First-principles data

formula & symmetry & system & experimental value & method & remark & result \\
\hline
C15 CaAl2 & Fd-3m & Ge substituting for Al, 1 in 16 & - & r2SCAN & - & a 7.971 angstrom; avg. dopant–NN distance (6 neighbors) 2.857 angstrom; volume change per atom -0.563 % \\
rhombohedral perovskite LaAlO3 & - & Sc_Al center, 1/8 substitution & - & PBEsol & - & a 5.406 angstrom; unit-cell edge length c 13.14 angstrom; avg. dopant–NN distance (6 neighbors) 2.031 angstrom; volume change per atom 2.788 % \\
Zn2GaAl3O8 & R-3m, No. 166 & Cu_Zn center, 1/4 substitution & - & PBEsol & - & a 5.738 angstrom; unit-cell edge length c 14.29 angstrom; avg. dopant–NN distance (4 neighbors) 1.962 angstrom; volume change per atom -0.084 % \\
TeSe & C2, No. 5 & - & - & PBEsol & - & a 13.28 angstrom; b 4.159 angstrom; unit-cell edge length c 7.236 angstrom; conventional unit cell angle β 123.0 deg \\
B2 KCl & - & O_Cl center, 1/16 substitution & - & r2SCAN & - & a 3.747 angstrom; avg. dopant–NN distance (8 neighbors) 3.158 angstrom; volume change per atom -1.712 % \\
hcp Ni & - & - & a = 2.495, c = 4.088 Å (α, hcp, 298 K); Ni (Fm-3m): density = 8.9 g/cm³ (fibre) & PBE & - & a 2.483 angstrom; unit-cell edge length c 4.087 angstrom; theoretical density 8.931 g/cm3; mean distance to the closest neighbouring atom 2.483 angstrom; minimum distance between any two atoms 2.483 angstrom \\
M'-YTaO4 & - & - & a = 5.11, c = 5.292 Å (XRD, on the paper's own axes); YTaO4 (M' monoclinic, P2/c): density = 7.55 g/cm³ (lightly doped phosphor) & PBE & - & a 5.147 angstrom; b 5.534 angstrom; unit-cell edge length c 5.333 angstrom; theoretical density 7.346 g/cm3; mean distance to the closest neighbouring atom 1.990 angstrom; conventional unit cell angle β 96.52 deg \\
ordered Hf0.25Zr0.75C & Cmmm, No. 65 & Y_Hf center, (110)-oriented, in-plane biaxial strain of -2.4%, 1 of 4 sites doped & - & PBEsol & - & a 6.423 angstrom; b 6.724 angstrom; unit-cell edge length c 4.542 angstrom; avg. dopant–NN distance (6 neighbors) 2.376 angstrom; volume change per atom 0.746 % \\
CsI & - & (110) film, about 10 Å thick & - & PBE & - & a 4.670 angstrom; b 6.604 angstrom; mean distance to the closest neighbouring atom 4.001 angstrom; thickness between the outermost atoms 6.572 angstrom \\
Al2PBi & R-3m & under -1.2% of biaxial strain in the (0001) plane & - & PBEsol & - & a 3.646 angstrom; unit-cell edge length c 21.12 angstrom \\
antifluorite Li2Se & Fm-3m & I substituting for Se, 1 in 16 & - & r2SCAN & - & a 6.025 angstrom; avg. dopant–NN distance (8 neighbors) 2.905 angstrom; volume change per atom 2.000 % \\
CaC2-type SrC2 & - & Y_Sr center, 1/8 substitution & - & r2SCAN & - & a 4.031 angstrom; unit-cell edge length c 6.703 angstrom; avg. dopant–NN distance (10 neighbors) 2.749 angstrom; volume change per atom -4.842 % \\
InGaAlP3 & P3m1 & - & - & PBE & - & a 3.998 angstrom; unit-cell edge length c 9.802 angstrom \\
FeNbSe4 & P-6m2, No. 187 & Ni_Fe center, 1/4 substitution & - & rev-vdW-DF2 & - & a 3.412 angstrom; unit-cell edge length c 12.08 angstrom; avg. dopant–NN distance (6 neighbors) 2.423 angstrom; volume change per atom 0.148 % \\
cubic MgO2 & - & - & MgO2 (Pa-3): a = 4.839 Å (nanostructure, powder XRD matched to a JCPDF card) & PBE & - & a 4.889 angstrom \\
InGaSSe & - & Cd_In center in a sheet, 1/9 substitution & - & PBEsol & - & a 3.813 angstrom; thickness between the outermost atoms 5.021 angstrom; avg. dopant–NN distance (4 neighbors) 2.527 angstrom; change in the in-plane area per atom 1.111 % \\
KCo2In9 & P6/mmm, No. 191 & Ni_Co center, 1/4 substitution & - & PBEsol & - & a 8.698 angstrom; unit-cell edge length c 4.221 angstrom; avg. dopant–NN distance (9 neighbors) 2.731 angstrom; volume change per atom 0.417 % \\
AgCuAl2 & P-6m2 & - & - & PBEsol & doubtful: the k-mesh, or the interpolation on it, may be too coarse & a 2.850 angstrom; unit-cell edge length c 8.389 angstrom \\
RuNiAl6 & P-6m2, No. 187 & Ag_Ru center, 1/4 substitution & - & LDA & - & a 4.215 angstrom; unit-cell edge length c 7.593 angstrom; avg. dopant–NN distance (11 neighbors) 2.696 angstrom; volume change per atom 1.405 % \\
CsCl-type MgPd & - & - & a = 3.17 Å (B2) & r2SCAN & - & a 3.155 angstrom \\
ordered Ge0.5Si0.5O2 & Pmn21, No. 31 & N_O center (next to 1 Ge and 2 Si), doped with 6.25% nitrogen & - & PBEsol & - & a 2.796 angstrom; b 8.667 angstrom; unit-cell edge length c 4.309 angstrom; avg. dopant–NN distance (3 neighbors) 1.854 angstrom; volume change per atom 0.800 % \\
K4PbI6 & Pbam, No. 55 & - & - & PBEsol & - & a 9.886 angstrom; b 20.01 angstrom; unit-cell edge length c 4.511 angstrom; theoretical density 4.188 g/cm3; mean distance to the closest neighbouring atom 3.348 angstrom; average bond length from Pb to its 6 closest atoms 3.214 angstrom \\
NaBiS2 & Fdd2, No. 43 & - & - & PBEsol & - & a 7.943 angstrom; b 11.62 angstrom; unit-cell edge length c 7.945 angstrom; theoretical density 5.363 g/cm3; mean distance to the closest neighbouring atom 2.761 angstrom; minimum distance between any two atoms 2.746 angstrom \\
AuNiPdSn & P3m1 & - & - & PBEsol & - & a 3.989 angstrom; unit-cell edge length c 5.133 angstrom; theoretical density 11.29 g/cm3; mean distance to the closest neighbouring atom 2.507 angstrom; minimum distance between any two atoms 2.492 angstrom \\
PbSbS2Br & C2/m & As substituting for S (4-fold site), 1 in 12 & - & r2SCAN & - & a 13.86 angstrom; b 4.056 angstrom; unit-cell edge length c 10.37 angstrom; avg. dopant–NN distance (4 neighbors) 2.841 angstrom; volume change per atom 0.331 % \\
ordered Ta0.75Nb0.25N & Cmm2, No. 35 & S_N center (next to 2 Nb and 4 Ta), doped with 6.25% sulfur & - & PBE & - & a 5.835 angstrom; b 5.956 angstrom; unit-cell edge length c 5.164 angstrom; avg. dopant–NN distance (6 neighbors) 2.352 angstrom; volume change per atom 2.636 % \\
InAl3C3 & P-6m2, No. 187 & Sn_Al center (4-fold site), doped with 8.33% tin & - & r2SCAN & - & a 3.420 angstrom; unit-cell edge length c 9.581 angstrom; avg. dopant–NN distance (4 neighbors) 2.185 angstrom; volume change per atom 2.125 % \\
Cd3S2Se & Cm, No. 8 & Te_Se center (site 1 of 2), 1/6 substitution & - & PBEsol & - & a 15.49 angstrom; b 4.196 angstrom; unit-cell edge length c 9.983 angstrom; avg. dopant–NN distance (4 neighbors) 2.755 angstrom; volume change per atom 1.121 % \\
PbCdTe2 & R-3m & - & - & PBE & - & a 4.491 angstrom; unit-cell edge length c 21.93 angstrom \\
Ba2CaWO6 & I4/m, No. 87 & K_Ba center, 1/6 substitution & - & PBEsol & - & a 5.900 angstrom; unit-cell edge length c 8.418 angstrom; avg. dopant–NN distance (12 neighbors) 3.007 angstrom; volume change per atom 0.332 % \\
ordered In0.5Al1.5O3 & R3, No. 146 & - & - & PBE & - & a 5.013 angstrom; unit-cell edge length c 13.49 angstrom \\
RuCuAl4 & R-3m, No. 166 & - & - & r2SCAN & - & a 4.078 angstrom; unit-cell edge length c 20.33 angstrom; theoretical density 4.638 g/cm3; mean distance to the closest neighbouring atom 2.500 angstrom; minimum distance between any two atoms 2.497 angstrom \\